beta-diniobium nitride; MS-PBEl; heat of formation -0.89 eV per atom; vs experiment: formation enthalpy -255.6 kJ/mol (298.15 K, combustion bomb calorimetry)